First-principles data

[MACE-MPA-0 (machine-learned potential)] (100) TiNbO4 surface (P-42_1m, no. 113), 4.7 Å thick film: surface energy per unit area = 0.8 J/m²
[GGA-PBEsol] RuAl, (110) film, about 8 Å thick, with Ta for the outermost Al: density of electronic states g(E) within roughly 0.2 eV on either side of the Fermi level = 0.797 states/eV per atom
[PBE+D4] (110) ZnSe surface, 10.0 Å thick film: calculated minimum direct energy gap = 1.856 eV [experimental value: bulk ZnSe (zincblende, F-43m): band gap 2.7 eV (298 K)]
[GGA-PBEsol] ordered In0.5Al0.5B2N3 (Cm, no. 8): length of lattice vector a = 10.64 angstrom, lattice parameter b = 2.761 angstrom, c lattice constant = 6.666 angstrom
[r²SCAN] LiGaS2 (Pna2_1, no. 33): length of lattice vector a = 6.529 angstrom, lattice parameter b = 7.862 angstrom, c lattice constant = 6.241 angstrom [experimental value: a = 6.516, b = 7.864, c = 6.221 Å (powder X-ray diffraction, on the paper's own axes)]
[r²SCAN] ordered Sn0.25Ge0.75 (P3m1, no. 156): length of lattice vector a = 4.162 angstrom, c lattice constant = 6.884 angstrom
[GGA-PBE] (100) CaBe2Ge2 surface (P4/nmm, no. 129), 4.0 Å thick film: surface energy per unit area = 0.9 J/m²
[GGA-PBEsol] ordered Ta0.25Nb0.75As0.25P0.75 (Pmm2, no. 25), neutral Nb vacancy (next to 6 P), 32-atom simulation cell, with respect to the elemental phases: defect formation enthalpy ΔHf = 4.9 eV
[PBE+D3(BJ)] AlAsN2O (Cc, no. 9), Sn at the Al position, 1 out of 6: calculated width of the largest electronic gap close to EF = 2.130 eV, calculated E_gap (HOMO-LUMO) = 0.000 eV
[GGA-PBE] HfNbSi2O8 (I-4m2, no. 119), Ge at the Si position (site 1 of 2), 1 out of 6: length of lattice vector a = 6.642 angstrom, c lattice constant = 6.011 angstrom, mean distance between the dopant and its 4 nearest neighbours = 1.745 angstrom, relative change in volume per atom = 1.330 %
[PBE0@PBE] (0001) α-quartz GeO2 surface (P3_221, no. 154), 7.6 Å thick film: calculated band-gap energy = 5.2 eV [experimental value: bulk GeO2 (hexagonal, quartz type, P3121): band gap 6.6 eV]
[GGA-PBEsol] (001) Ti4NbN5 surface (Immm, no. 71), 7.5 Å thick film: electron work function = 3.1 eV
[GGA-PBE] (100) Mg2SnO4 surface (Pbam, no. 55), 13.0 Å thick film: surface energy per unit area = 1.5 J/m²
[PET-MAD-S 1.6 (machine-learned potential)] (010) orthorhombic PtSi surface, 7.2 Å thick film: surface energy per unit area = 1.6 J/m²
[DFT-LDA] (010) HfSiO4 surface (Cmmm, no. 65), 6.5 Å thick film: E_vac − E_CBM = 5.6 eV
[GGA-PBEsol] α-GeTe, neutral Te-on-Ge antisite defect, biaxially strained by +1.6% in the (0001) plane, cell of 32 atoms: average outward displacement of the defect's nearest neighbors = 0.114 angstrom, maximum host-atom displacement = 0.187 angstrom
[rev-vdW-DF2] B6P5As (Cm, no. 8), Si at the P position (site 4 of 5), 1 out of 15: calculated width of the largest electronic gap close to EF = 1.171 eV, calculated E_gap (HOMO-LUMO) = 0.000 eV
[MACE-MPA-0 (machine-learned potential)] merenskyite (PdTe2): E_f = -0.4 eV atom⁻¹ [experimental value: formation enthalpy -75.75 kJ/mol (298.15 K, solution calorimetry)]
[GGA-PBEsol] Al2Ga4P3As3 (P1, no. 1): ε(0) = 13
[GGA-PBE] SnZnSeTe (R3m): V/N = 29 Å³ per atom
[GGA-PBE] Ga5AsSb4 (Imm2): E_f = -0.2 eV atom⁻¹
[GGA-PBE] TaNbO5 (C2/m) (remark: doubtful: it includes the strain energy of another functional's geometry): E_mix (ref. Ta2O5 and Nb2O5, both Cmmm) = -0.287 meV/atom
[GGA-PBE] MgC2 (I4/mmm, no. 139), B at the C position, 1 out of 16: length of lattice vector a = 3.577 angstrom, c lattice constant = 5.717 angstrom, average distance from the dopant atom to the nearest neighboring atom = 1.375 angstrom, relative change in volume per atom = -2.205 %
[rSCAN] SiGe (P1), Al substituting for Si (site 3 of 6), 1 in 12: calculated width of the largest electronic gap close to EF = 0.594 eV, calculated E_gap (HOMO-LUMO) = 0.000 eV [experimental value: Si0.5Ge0.5 (alloy, amorphous): optical gap 1.43 eV (film, hydrogenated a-Si,Ge:H, about 50 at.% Ge, magnetron sputtered, Tauc plot)]